r2SCAN meta-GGA gives Al1 B4 N4 P1 in #160 an enthalpy of formation of -0.74 eV/atom. r2SCAN meta-GGA predicts that Mg1 Ni2 Ta1 in #225 has an enthalpy of formation of -0.15 eV/atom. MACE-MPA-0 (machine-learned potential) gives Cu2 Lu1 O2 Sc1 Te2 in #99 an enthalpy of formation of -1.81 eV/atom. AM05 predicts that Al4 Bi2 In1 P3 in #160 (remark: doubtful: it includes the strain energy of another functional's geometry) has an enthalpy of formation of -0.11 eV/atom. DFT-LDA gives Al1 B2 Rh2 in #139 an enthalpy of formation of -0.47 eV/atom. SevenNet-0 (machine-learned potential) gives Ba1 Ge2 Rh3 in #191 an enthalpy of formation of -0.72 eV/atom. PET-OMAD-S (machine-learned potential) gives Cu1 Ga1 Mg2 Se4 in #121 an enthalpy of formation of -0.81 eV/atom. r2SCAN meta-GGA gives Co6 Sn3 Ti1 Zr2 in #71 an enthalpy of formation of -0.40 eV/atom. PET-MAD-S 1.6 (machine-learned potential) gives Hg4 Mg1 Se5 in #160 an enthalpy of formation of -0.49 eV/atom. DFT-LDA predicts that Al1 Cu1 Ru2 in #47 has an enthalpy of formation of -0.05 eV/atom. DFT (PBEsol) predicts that Fr1 Lu1 Se2 in #166 has an enthalpy of formation of -1.63 eV/atom. MACE-MPA-0+D3(BJ) (machine-learned potential) predicts that MgAl2O4 spinel has an enthalpy of formation of -3.21 eV/atom. Measurements on it find a formation enthalpy of -2299 kJ/mol (298 K, NIST-JANAF thermochemical tables). PET-OMat-S+D3(BJ) (machine-learned potential) gives Bi1 In4 P3 in #215 an enthalpy of formation of -0.05 eV/atom. HSE06 hybrid DFT gives Ba1 Ga2 in #227 (remark: doubtful: it includes the strain energy of another functional's geometry) an enthalpy of formation of -0.40 eV/atom. DFT (PBEsol) gives BaSrAlNbO6 in F-43m an enthalpy of formation of -3.08 eV/atom. r2SCAN+D3(BJ)-ATM predicts that O3 Sn1 Sr1 in #148 has an enthalpy of formation of -2.47 eV/atom.